DFT results

| Compound | Symmetry | Case | measured | Method | Result |
|---|---|---|---|---|---|
| delafossite CuInO2 (11-20) | - | d_slab = 5.0 Å | - | DFT-PBE | calculated VBM–CBM gap 0.3 eV |
| 2H-SnS2 | - | biaxially strained by -2.4% in the (0001) plane | unstrained SnS2 (hexagonal, P-3m1): band gap 2.22 eV (300 K) | PBE+D3(BJ) | calculated largest gap near E_F 1.347 eV; calculated ε(lowest unoccupied) − ε(highest occupied) 1.347 eV |
| rhombohedral ordered PbSe0.5Te0.5 (11-20) | R-3m, rhombohedral | d_slab = 4.4 Å | - | DFT (LDA) | specific surface energy 0.3 J/m² |
| tetragonal FeTe | P4/nmm, tetragonal | two-dimensional crystal, 1L nanosheet | FeTe (P4/nmm): work function 4.43 eV (film, 10 layers, (001) face, UPS) | PBE+D3(BJ) | WF 4.2 eV |